First-principles data

| formula | symmetry | method | remark | result | experimental value |
|---|---|---|---|---|---|
| TaRuP (tantalum ruthenium phosphide) | P-62m, #189 | HSE06 | - | max abs(m) in Ru atomic spheres 0.18 μ_B; max abs(m) in Ta atomic spheres 0.10 μ_B | - |
| Ag2PtF8 | C2/m | HSE06 | - | max abs(m) in Ag atomic spheres 0.59 μ_B; max abs(m) in F atomic spheres 0.13 μ_B | - |
| Nd2Mo2O7 (neodymium molybdenum oxide) | I41/a, #88 | HSE06 | 4f moments left out | max abs(m) in Mo atomic spheres 1.15 μ_B | Nd2Mo2O7 (pyrochlore, Fd-3m): ordered moment 1.2 μB (for Mo, approximate) |
| Ca5MnBr12 (calcium manganese bromide) | C2/m, #12 | HSE06 | - | max abs(m) in Mn atomic spheres 4.59 μ_B | - |
| BaIr2F12 (barium iridium fluoride) | P-1, #2 | HSE06 | - | max abs(m) in Ir atomic spheres 0.90 μ_B; max abs(m) in F atomic spheres 0.22 μ_B | - |
| thallium copper carbonate (Tl2Cu(CO3)2) | P21/c, #14 | HSE06 | - | max abs(m) in Cu atomic spheres 0.75 μ_B | - |
| TlMnSbI6 | P312, #149 | HSE06 | - | max abs(m) in Mn atomic spheres 4.62 μ_B | - |
| starovaite (KCu5V3O13) | - | HSE06 | - | max abs(m) in Cu atomic spheres 0.77 μ_B | - |
| 4Ha-tantalum diselenide | - | HSE06 | - | max abs(m) in Ta atomic spheres 0.45 μ_B | - |
| PrTbYb2S6 (praseodymium terbium ytterbium sulfide) | P21/m, #11 | HSE06 | 4f moments left out | max abs(m) in Yb atomic spheres 0.97 μ_B | - |
| AgCoF3 (silver cobalt fluoride) | P-1, #2 | HSE06 | - | max abs(m) in Co atomic spheres 2.65 μ_B | - |
| CeGeO | I4/mmm, #139 | HSE06 | - | max abs(m) in Ce atomic spheres 0.78 μ_B | - |
| Cr2P5O15 | P2/c | HSE06 | - | max abs(m) in Cr atomic spheres 2.81 μ_B | - |
| manganese pyrovanadate (Mn2V2O7) | P21/c, #14 | HSE06 | - | max abs(m) in Mn atomic spheres 4.17 μ_B | Mn2V2O7 (alpha, triclinic, P-1): ordered moment 5.19 μB (single crystal, for Mn, 4 K, single-crystal neutron diffraction refinement) |
| CuHgF3 (copper mercury fluoride) | P-1, #2 | HSE06 | - | max abs(m) in Cu atomic spheres 0.82 μ_B | - |
| BaV(AsO4)2 | C2/m, #12 | HSE06 | - | max abs(m) in V atomic spheres 0.79 μ_B | - |